First-principles data

## CH3CH2C adsorbed on Si-terminated ZrSi2(021) (axes c < a < b)
r2SCAN+rVV10//rev-vdW-DF2 results
remark: the same calculation in rev-vdW-DF2 missed its lab check
formation energy (against CH4(g) and H2(g)): 2.19 eV

## amorphous Si3N4 with 4.3 NH2 and 4.3 NH per nm², reaction N-H* + Ru(dmpd)2 → N-Ru(dmpd)* + Hdmpd (Ru(dmpd)2 = bis(2,4-dimethylpentadienyl)ruthenium), 1.16 nm² cell
rev-vdW-DF2//r2SCAN+rVV10 results
remark: r2SCAN+rVV10 missed its lab check on barriers; its edge-sharing tetrahedra may be unusually reactive; one patch of a glass that a learned potential made; the slab has a lower form
activation barrier (from the adsorbed state): 1.12 eV
transition-state energy (relative to the separated reactants): 0.37 eV

## gaseous WHF2⁺, triplet, cation of: difluorohydridotungsten
ωB97X-D3(BJ) results
harmonic wavenumber (mode 1 of 6 in ascending order): 155 cm-1
harmonic wavenumber (mode 2 of 6 in ascending order): 168 cm-1
harmonic wavenumber (mode 3 of 6 in ascending order): 680 cm-1
harmonic wavenumber (mode 4 of 6 in ascending order): 814 cm-1
harmonic wavenumber (mode 5 of 6 in ascending order): 819 cm-1
harmonic wavenumber (mode 6 of 6 in ascending order): 2145 cm-1

## bond-breaking step O₃* → O₂* + O* on oxygen-precovered rhodium (111), 9.9 O nm⁻², periodic surface cell of 1.01 square nanometres
RPBE//rev-vdW-DF2 results
remark: the saddle has no imaginary mode on a rigid slab; the layer rearranges into a higher form than its reference, and a lower one may exist; the search may have missed a lower arrangement of the layer
energy of the transition state relative to the gas-phase reactant: -0.14 eV

## gaseous Si2Cl6
PBE0-D3(BJ) results
dipole moment: 0.00 D
HOMO energy: -8.73 eV
theoretical HOMO-LUMO gap: 7.58 eV
zero-point energy: 32.0 kJ/mol
standard entropy at 298 K: 446 J/(mol K)

## Si₄O₅N₂ with an amorphous structure, reaction Si-O + H2O → Si-OH + H-O of one molecule with one Si-O bond, site selected as typical, Si–O distance 1.62 Å, first shell of 3 O and 1 N for the attacked Si and 2 Si for the leaving O, Si–O–Si = 124°
transition-state theory on r2SCAN+rVV10 results
remark: not checked against measurements; a learned potential made the glass; rough, as the saddle's unstable mode wasn't resolved; the attacked bond doesn't fully break; a higher saddle may lie on the way; no tunnelling or back reaction
log10 of the prefactor in s⁻¹ (including the zero-point term, 25 °C): 12.4
log10 of the rate constant in s⁻¹ (once the molecule is beside the bond, 400 °C): -2.0
log10 of the rate per bond in s⁻¹ (in equilibrium with the gas at 1 bar, 400 °C): -5.7
log10 of the prefactor in s⁻¹ (including the zero-point term, 400 °C): 11.9
log10 of the rate constant in s⁻¹ (once the molecule is beside the bond, 900 °C): 3.8
log10 of the rate per bond in s⁻¹ (in equilibrium with the gas at 1 bar, 900 °C): -1.2

## gaseous CHF2I⁺, doublet, cation of: difluoroiodomethane
ωB97X-D3(BJ) results
Hirshfeld charge on the C atom: 0.23 e
Hirshfeld charge on the H atom: 0.12 e
Hirshfeld charge on each F atom: 0.01 e
Hirshfeld charge on the I atom: 0.63 e
Hirshfeld spin population on the C atom: 0.00
Hirshfeld spin population on the H atom: 0.00

## amorphous indium gallium zinc oxide with an atomic ratio of In:Ga:Zn = 1:3:6, O atom (bonded to 1 Ga and 2 Zn at 1.82 to 1.94 Å), melt-quench model no. 4, without defects
LAK on r2SCAN geometries results
remark: such values missed their lab check; a learned potential made the glass
quadrupole coupling C_Q of ¹⁷O: 4.39 MHz

## gas-phase conversion of Nb(CH₃O)₅ to Nb(CH₃O)₄(SiH₃) via silylation by SiH₄ with release of CH₃OH
PBE0-D3(BJ)//ωB97X-D3(BJ) results
remark: not checked against measurements
activation enthalpy at 298 K (from separated reactants, singlet path): 111.1 kJ/mol

## Au(111) bearing 5.2 terrace Cl per nm², etch step *AuCl + *Cl → AuCl2(g) (the Au is an adatom, and takes Cl from the terrace), in-plane supercell area: 1.16 nm2
RPBE//r2SCAN+rVV10 results
remark: not checked against measurements
reaction energy (to the adsorbed products, before desorption): -0.62 eV

## elementary step CH₃C(O)CC(CH₃)O* + * → CH₃C(O)CC(CH₂)O* + H* on Mo(110)
harmonic transition-state theory on r2SCAN+rVV10//rev-vdW-DF2 results
remark: the same calculation in rev-vdW-DF2 missed its lab check on barriers
log10 of the forward rate constant in s⁻¹ (200 °C): 7.1
log10 of the forward rate constant in s⁻¹ (300 °C): 8.0
log10 of the forward rate constant in s⁻¹ (400 °C): 8.6
log10 of the backward rate constant in s⁻¹ (300 °C, per site at unit coverages): 4.8

## C15b AuBe₅, r2SCAN lattice parameters and atomic positions
HSE06 + Boltzmann transport with a constant mean free path results
remark: the same calculation in r2SCAN missed its lab check
apparent carrier density from the size of the mean Hall coefficient at 295 K: 4.35 ×10²² cm⁻³
Hall mobility at 295 K per nm of mean free path: 1.07 cm²/(V s)

## amorphous indium gallium zinc oxide with an atomic ratio of In:Ga:Zn = 4:2:3, In atom (bonded to 5 O at 2.06 to 2.41 Å), melt-quench model no. 6, without defects
HSE06 on r2SCAN geometries results
remark: such values missed their lab check, which had only other elements; a learned potential made the glass
quadrupole coupling C_Q of ¹¹⁵In: 166 MHz

## the gas-phase reaction CF2 → CF + F
a collision-limit estimate on PBE0-D3(BJ) results
remark: not checked against measurements
log10 of an upper bound on the high-pressure rate constant in s⁻¹ (200 °C): -39.3
log10 of an upper bound on the high-pressure rate constant in s⁻¹ (300 °C): -29.5
log10 of an upper bound on the high-pressure rate constant in s⁻¹ (400 °C): -22.6

## elemental silicon-I, defect pair of a monovacancy and an interstitial Li atom, total spin moment of 3 μB in the 0 charge state and 2 μB in the -1 charge state
hybrid DFT (HSE06) results
remark: the spin is unsure
mass-weighted displacement ΔQ between the charge states (0/-1): 1.94 amu^½ Å
largest displacement of an atom between the charge states (0/-1): 0.20 Å

## ligand substitution [In(H₂O)₆]³⁺ + C₅HF₆O₂⁻ → [In(C₅HF₆O₂)(H₂O)₄]²⁺ + 2 H₂O in water, ligand, in any protonation state: hexafluoroacetylacetonate
PBE0-D3(BJ)/SMD//B3LYP-D4 with no outer waters results
remark: the same calculation in ωB97M-V/SMD missed its lab check; the method's mean absolute error on like measurements is 8.8 log units
log10 of the binding constant at 25 °C: 7.9

## gas-phase reaction Sc(OtBu)3 + NH3 → Sc(NH2)(OtBu)2 + tBuOH
ωB97M-V//PBE0-D3(BJ) results
remark: not checked against measurements
reaction enthalpy at 298 K: 74.3 kJ/mol
Gibbs energy of reaction at 298 K and 1 bar: 69 kJ/mol
Gibbs energy of reaction at 500 K and 1 bar: 62 kJ/mol
Gibbs energy of reaction at 700 K and 1 bar: 54 kJ/mol

## one K atom on suspended single-layer h-BN with a 21.8° tilt GB made of 5-7 rings, B-B bonded
r2SCAN+rVV10 results
remark: this method missed its lab check
binding energy (at its deepest site, against the free atom, positive if bound): 0.49 eV
energy relative to the free atom (at the transition state for passing through): 7.79 eV
energy relative to bulk K (at its deepest site): 0.43 eV
energy relative to bulk K (at the transition state for passing through): 8.71 eV
energy relative to an adatom on the pristine sheet (at its deepest site): -0.30 eV
energy relative to an adatom on the pristine sheet (at the transition state for passing through): 7.99 eV

## Al(CH3)2F adsorbed on Al/Ir-terminated IrAl(110)
detailed balance with unit sticking on rev-vdW-DF2 results
remark: this method missed its lab check on binding energies
log10 of the desorption rate constant in s⁻¹ (200 °C): -2.3
log10 of the desorption rate constant in s⁻¹ (300 °C): 1.3
log10 of the desorption rate constant in s⁻¹ (400 °C): 3.8

## adsorbed CO on Si-terminated CoSi₂(111) carrying 8.1 pre-adsorbed O per nm², periodic surface cell of 1.12 square nanometres
r2SCAN+rVV10//rev-vdW-DF2 results
remark: the same calculation in rev-vdW-DF2 missed its lab check on clean surfaces; the surface itself rearranges; the layer rearranges into a lower form than its reference; the layer has a lower arrangement that the search missed; the search may have missed a lower arrangement of the layer; may include a further rebuilding of the surface
adsorption energy (negative if bound): -1.45 eV
change in adsorption energy from the clean surface (positive if weaker): 0.30 eV

## layered hexagonal AlN alloyed with Sc (25% of the cation sublattice), flat layers imposed, wz (0001) in-plane lattice, ε_∥ = +2%, 1 SQS, Al₃₆Sc₁₂N₄₈
DFT-PBEsol results
remark: not checked against measurements
lattice constant a: 3.291 Å
lattice constant c: 4.363 Å

## clean monoclinic WO₃(001), ordered monolayer of the amine C8H19N (R-NH2 → RNH2*, R = octyl)
rev-vdW-DF2 results
remark: not checked against measurements; a small difference, which magnifies errors
reaction energy per added molecule (on going from 1.84 to 3.69 per nm², negative if favourable): -2.1 eV

## H₂O_ads + O_ads → 2 OH_ads over Al₃Ti(110) with Al termination
rev-vdW-DF2 results
remark: this method missed its lab check
activation barrier from the separately adsorbed reactants: 0.16 eV

## amorphous SiOC (9 at.% C, no H, modeled as Si₄₂C₁₀O₆₄), reaction Si-O + NH3 → Si-NH2 + H-O of one molecule with one Si-O bond, at a representative 1.61 Å Si–O bond, attacked Si coordinated by 4 O, leaving O by 2 Si, Si–O–Si angle 122°, before adsorption of the molecule
r2SCAN+rVV10 results
remark: the glass is a bond-switching model
Bader charge of the attacked Si: 3.24 e
Bader charge of the leaving O: -1.62 e

## amorphous indium gallium zinc oxide with an atomic ratio of In:Ga:Zn = 3:1:1, In atom (neighbours O at 2.03, 2.08, 2.20 and 2.36 Å; H at 1.86 Å; nearest metal In at 3.09 Å; 1.86 Å from the defect) at an O vacancy holding two H (charge +2; as one H on metal and a hydroxyl; the missing O was bonded to 2 In and 2 Zn; nearest metals In at 2.0 Å, Zn at 2.2 Å, In at 2.4 Å, Zn at 2.7 Å and Zn at 3.1 Å)
DFT (r2SCAN) results
remark: not checked against measurements; a learned potential made the glass; without the cell's charged background, about 0.2 eV higher per unit of positive charge; with the core hole its sign may differ
initial-state In 1s binding-energy shift (relative to its element's mean in the defect-free film): 0.67 eV
initial-state In 1s binding-energy shift (relative to the same atom without the defect): 0.70 eV

## non-crystalline RuO₂ skin on Ru(0001) carrying 3.8 OH groups per nm² (native oxide of ruthenium, modelled), reaction OH* + BuSH → SBu* + H2O (BuSH = butanethiol), 10 Pa gas pressure, 1.57 nm² cell
transition-state theory on optB88-vdW//r2SCAN+rVV10 results
remark: not checked against measurements; its electronic state is in doubt; one patch of a glass that a learned potential made; other bonds change too
Arrhenius activation energy of desorption of the gaseous product (250 °C): 0.95 eV
log10 of the rate constant of desorption of the gaseous product in s⁻¹ (250 °C): 7.6

## bare W(110), Ru atom (bonded to 4 W of the surface) of reacted RuO4 (split into Ru (on W) and 4 × O (on W)), coverage 0.88 per nm²
r2SCAN ΔSCF on r2SCAN+rVV10 geometries results
remark: not checked against measurements; other products may be lower; less sure for a transition metal in a compound
core-level Ru 3d5/2 binding-energy shift (relative to Ru bonded to 4 O in gaseous RuO4, after adding the adsorbate-free surface's work function): -11.79 eV
initial-state part of the Ru 3d5/2 shift (relative to Ru bonded to 4 O in gaseous RuO4, after adding the adsorbate-free surface's work function): -7.56 eV
final-state (screening) part of the Ru 3d5/2 shift (relative to Ru bonded to 4 O in gaseous RuO4, after adding the adsorbate-free surface's work function): -4.23 eV

## orthorhombic ZrAu₄ (Pnma), short axis b, intermediate axis a, long axis c
DFT (r2SCAN) results
lattice constant a: 5.072 Å
lattice constant b: 4.926 Å
lattice constant c: 14.462 Å
experimental value: a = 5.006, b = 4.845, c = 14.294 Å (on the paper's own axes)

## anatase-type TiO₂ containing 1 oxygen vacancy and 2 Ti-site Er for every 12 formula units, lowest-energy configuration found, relaxed to zero stress, space group P1, parent anatase axes with a ≤ b, single domain at 0 K and constant strain
DFT-PBEsol results
remark: the same calculation in r2SCAN+rVV10 missed its lab check; the cell is polar, so this may be a frozen ferroelectric's response
mean static permittivity: 35.6
static permittivity along a: 54.4
static permittivity along b: 29.6
static permittivity along c: 22.8

## glassy InGaZnO₄, O atom (neighbours Zn at 1.89 Å (which has 4 O), Ga at 1.97 Å (4 O), In at 2.37 Å (6 O), In at 2.37 Å (6 O); 1.89 Å from the defect) at an O vacancy (charge 0; the missing O was bonded to 1 In and 2 Ga; nearest metals Ga at 1.6 Å, Ga at 1.8 Å, In at 2.3 Å, Zn at 2.9 Å and Zn at 3.0 Å)
DFT (r2SCAN) results
remark: such values missed their lab check; a learned potential made the glass
quadrupole coupling C_Q of ¹⁷O: -2.27 MHz
field-gradient asymmetry η: 0.77

## non-crystalline Al₂O₃ carrying 7.2 OH per nm² of surface, F atom (bonded to 2 Al of the surface) of reacted XeF2 (split into Xe (with no bond to the surface) and 2 × F (on Al)), 0.90 nm⁻² coverage
r2SCAN ΔSCF on r2SCAN+rVV10 geometries results
remark: not checked against measurements; one small patch, and a learned potential made the glass; the surface is metastable, as it has a lower form; other products may be lower
core-level F 1s binding-energy shift (relative to F bonded to Xe in gaseous XeF2): -1.28 eV
initial-state part of the F 1s shift (relative to F bonded to Xe in gaseous XeF2): -1.18 eV
final-state (screening) part of the F 1s shift (relative to F bonded to Xe in gaseous XeF2): -0.10 eV

## clean m-HfO₂(-111), surface Hf atom (bonded to 6 O, and to Cl of the adsorbate; 1.3 Å below the adsorbate-free surface's top heavy atom; one of 4 alike) beside reacted SiCl4 (split into Cl3Si (on Hf and O) and Cl (on Hf)), 0.76 nm⁻² coverage
r2SCAN on r2SCAN+rVV10 geometries results
remark: other products may be lower
Bader charge of Hf (ground state): 2.63 e
Bader charge of Hf (with the core hole, counting its charge): 2.74 e
range of the initial-state Hf 4f7/2 shifts over the like atoms (highest less lowest): 0.47 eV